compound; symmetry; case; method; remark; result; lab value
CuPt-ordered In0.5Al0.5P; No. 160; Zn-on-Al substitution (ZnAl), substituted fraction x = 1/7; DFT-PBE; -; "computed maximum gap around the Fermi energy 1.466 eV; computed energy of the lowest unoccupied state relative to the highest occupied state 0.000 eV"; In0.5Al0.5P (zincblende random alloy, F-43m): smallest direct gap 2.6 eV (film, low-temperature optical absorption)
ZnAg3; P63/mmc; neutral O interstitial, 24-atom cell; DFT-r2SCAN; doubtful; average DOS within approximately ±0.4 eV of the Fermi level 0.234 states/eV per atom; -
RhNi4; Immm; -; DFT-PBEsol; -; total magnetic moment per atom 0.66 μB per atom; -
AlGa2In2P5; No. 8; -; DFT-PBEsol; -; ΔH_f -0.34 eV/atom; -
Pd2NiPt2; No. 8; -; PET-OMat-S (machine-learned potential); -; V/N 14.6 Å³ per atom; -
Ga3AlTe2Se2; No. 156; -; DFT (LDA); -; "m_h* (harmonic average over directions) 0.161 m_e; mixing energy relative to Ga2TeSe and Al2TeSe in the P-6m2 structure -16.68 meV per atom"; -
WMo3; Cmmm; -; DFT-PBEsol; -; "average DOS within approximately ±0.2 eV of the Fermi level 0.579 states/eV per atom; mean carrier speed at the Fermi energy 7.354 10⁵ m/s"; -
VTaC2; P4/mmm; -; WC; -; "average DOS within approximately ±0.2 eV of the Fermi level 0.494 states/eV per atom; mean carrier speed at the Fermi energy 5.274 10⁵ m/s"; -
Ga4P3As; Amm2; Ge substituting for Ga (next to 2 As and 2 P), 1 in 16; DFT-PBE; doubtful: it includes the strain energy of another functional's geometry; substitution energy E_sub 1.44 eV; -
GeSi2N4; No. 11; Sb-on-Si substitution (SbSi) (site 1 of 2), with 25% antimony; PW91; doubtful: the moment doesn't fit the electron count, so bands are partly filled on this k-mesh; "computed maximum gap around the Fermi energy 0.808 eV; computed energy of the lowest unoccupied state relative to the highest occupied state 0.000 eV"; -
(10-10) hexagonal PbPt surface; -; 3.8 Å slab; DFT-PBE; -; surface formation energy 0.61 J/m²; -
(010) BaNCSCl surface; No. 11; 4.6 Å slab; DFT-r2SCAN; -; ionization potential (IP) 6.70 eV; -